Simulation summary

Within SevenNet-0 (machine-learned potential), VHI [P6$_3$/mmc, No. 194] is found to have a volume of 23.2 Å³/atom.
Within PBEsol, Na$_2$Zn$_2$CSe [P4mm, No. 99] (ε_[001] = +1.2%, uniaxial) is found to have a mean electron mass of 0.12 m_e.
HfZr3S8 [Pmm2] was studied in revPBE, where its mean electron mass equals 0.21 m_e.
HfSnC$_2$ [Cm, No. 8] (+3% shear, axes [010] and [001]) was studied in PBE, where its computed band gap equals 1.76 eV.
HfSc$_3$N$_4$ [Pm$\bar{3}$m, No. 221] ([001] axis strained by +3%, remaining dimensions unchanged) was studied in revPBE, where its density of states within about 0.2 eV of the Fermi level equals 0.154 states/eV per atom, its energy relative to the unstrained cell equals 11.61 meV/atom and its uniaxial stress, positive in tension equals 10.35 GPa.
In5AlSb6 [P-4m2] (at 6 GPa) was studied in PBEsol, where its computed band gap equals 0.54 eV.
Within PBE, Li2Fe3TeO8 [P63mc] (+1.5% biaxial strain in the (0001) plane) is found to have a density of states within about 0.4 eV of the Fermi level of 0.487 states/eV per atom, a spin polarisation near the Fermi level of -40.55 %, a largest spin moment on one atom of 3.844 μB, an energy relative to the unstrained cell of 2.201 meV/atom and a mean in-plane stress, positive in tension of 2.747 GPa.
Ti3O5 [C2/m] was studied in PET-OMat-S (machine-learned potential), where its volume equals 11.1 Å³/atom. Experiment gives it a volume of 10.93 Å³/atom (diffraction).
Ba$_3$AlNbO$_7$ [I4mm, No. 107] was studied in SevenNet-l3i5 (machine-learned potential), where its volume equals 15.3 Å³/atom.
Ag5LiF6 [P-3m1] (-2% biaxial strain in the (0001) plane) was studied in PBE, where its computed band gap equals 0.00 eV.
Within LDA (VWN), EuZnS$_2$ [R$\bar{3}$m, No. 166] is found to have a net moment of 1.75 μB/atom.
β-Sn$_3$N$_4$ [P6$_3$/m, No. 176] ([0001] axis strained by +1.5%, remaining dimensions unchanged) was studied in r2SCAN, where its energy relative to the unstrained cell equals 3.252 meV/atom and its uniaxial stress, positive in tension equals 4.036 GPa.
Within Tersoff (force field), ordered Si$_{0.5}$Ge$_{0.5}$ [P3m1, No. 156] (remark: without LO-TO splitting) is found to have a top optical phonon of 504 cm-1. Experiment gives Si0.5Ge0.5 (diamond-type random alloy, Fd-3m) a highest zone-centre phonon of 490 cm⁻¹ (film, 300 K, Raman scattering).
Within LDA, In2NAs [R3m] is found to have a density of states within about 0.2 eV of the Fermi level of 0.182 states/eV per atom and a mean Fermi velocity of 3.868 10⁵ m/s.
Within PBEsol, LiMg$_2$O$_4$ [Imma, No. 74] is found to have a computed band gap of 0.00 eV.
PbZrO$_3$ [Amm2, No. 38] ((010) in-plane biaxial strain of -1.6%) was studied in r2SCAN, where its mean electron mass equals 0.34 m_e.
Cu [Fm$\bar{3}$m, No. 225] was studied in PBE (remark: doubtful), where its elastic constant C11 equals 173.0 GPa, its elastic constant C12 equals 120.8 GPa, its Poisson's ratio (Hill average) equals 0.338 and its longitudinal speed of sound in a polycrystal equals 4.830 km/s. When it is measured, the C11 is 168.4 GPa (single crystal, 300 K), the C12 is 121.4 GPa (cubic, single crystal, 298 K), the Poisson's ratio is 0.34 (fcc, 293 K) and the longitudinal speed of sound is 4759 m/s, or 4.759 km/s (annealed).
Within r2SCAN, BaCaZr2O6 [Fm-3m] is found to have a volume of 14.4 Å³/atom.
Within PBE, Co$_5$Ga$_3$GeSi [Cmcm, No. 63] is found to have a net moment of 0.09 μB/atom.
Pb$_3$S$_2$Se [Immm, No. 71] ([100] axis strained by +1.5%, remaining dimensions unchanged) was studied in PET-MAD-S 1.6 (machine-learned potential), where its lowest optical phonon at the zone centre (negative if imaginary) equals -26.68 cm⁻¹.
InYAl$_2$N$_4$ [P$\bar{4}$2m, No. 111] ((110) in-plane biaxial strain of +1%) was studied in PBEsol, where its mean electron mass equals 0.21 m_e.
wurtzite GaP [P6$_3$mc, No. 186] ([11$\bar{2}$0] axis strained by +2.4%, remaining dimensions unchanged) was studied in GFN1-xTB (tight binding), where its energy relative to the unstrained cell equals 4.822 meV/atom and its uniaxial stress, positive in tension equals 2.793 GPa.
ordered GeS$_{0.25}$Se$_{0.75}$ [Pm, No. 6] ((001) in-plane biaxial strain of -3%) was studied in PBE (remark: doubtful: the gap is so narrow that the bands may be crossed or inverted), where its computed smallest direct gap equals 0.538 eV.
Within PBEsol, Au$_3$InBi [P2/m, No. 10] ((001) in-plane biaxial strain of -2%) is found to have a lattice constant a of 5.896 Å, a lattice constant b of 4.667 Å, a lattice constant c of 8.046 Å, a density of 13.72 g/cm³, a mean distance to the nearest neighbour of 2.791 Å and a shortest distance from Au to its first shell of neighbours of 2.732 Å.